SOGGA run on La2Zn5Al3 (space group P-4m2) (remark: doubtful) finished: density of electronic states g(E) within roughly 0.2 eV on either side of the Fermi level = 0.383 states/eV per atom
DFT-r2SCAN run on Y4AlSiNO8 (space group P21/c) finished: V/N = 13.5 A^3/atom; vs observed: volume = 13.43 Å³/atom (300 K, diffraction)
MACE-MPA-0 (machine-learned potential) run on Au2Ag3NiIn2 (space group Amm2) (remark: without LO-TO splitting) finished: top zone-centre optical mode = 158 1/cm
DFT-PBEsol run on Ba2UMgS6 (space group Fm-3m) finished: elastic modulus C44 = 22.17 GPa, polycrystalline Poisson's ratio ν (Hill average) = 0.298, polycrystalline longitudinal sound velocity = 4.497 km/s, polycrystalline transverse sound velocity = 2.413 km/s, θD^el = 275.3 K
DFT-r2SCAN run on Fe5Co2Ni (space group I4/mmm), +2% biaxial strain in the (001) plane, other dimensions held (remark: doubtful) finished: strain energy = 10.95 meV atom⁻¹
DFT-HSE06 run on In5AlAs3Sb3 (space group Amm2) finished: computed VBM–CBM gap = 0.00 eV
PBEsol+DMFT run on Fe2Ga2O5 (space group P-3m1) finished: highest long-lived on-site d-electron moment in the paramagnetic (PM) phase = 3.851 μB, highest instantaneous on-site magnetic moment of the d electrons = 3.872 μB
DFT-r2SCAN run on Ag3AsSSe3 (space group Cm) (remark: doubtful: the gap is so narrow that the bands may be inverted) finished: average electron effective mass = 0.11 m_0
DFT-PBEsol run on Ga5Al2P4Sb3 (space group R3m), +2.4% biaxial strain in the (10-10) plane, other dimensions held finished: strain energy = 12.52 meV atom⁻¹, mean in-plane stress (negative in compression) = 3.417 GPa
DFT-r2SCAN run on NbNi2Cu3Al2 (space group P3m1) finished: ρ = 7.144 g/cm3, mean nearest-neighbour distance = 2.420 angstrom, unit-cell parameter a = 4.024 angstrom, lattice constant c = 7.540 angstrom, average of the 11 shortest interatomic distances from the Ni site = 2.553 angstrom
SevenNet-0 (machine-learned potential) run on BaSrS2O8 (space group P-3m1) finished: lowest Γ-point phonon frequency excluding acoustic modes (imaginary reported as negative) = -34.18 1/cm
DFT-r2SCAN run on K2NaBi (space group P63/mmc) finished: compression modulus = 14 GPa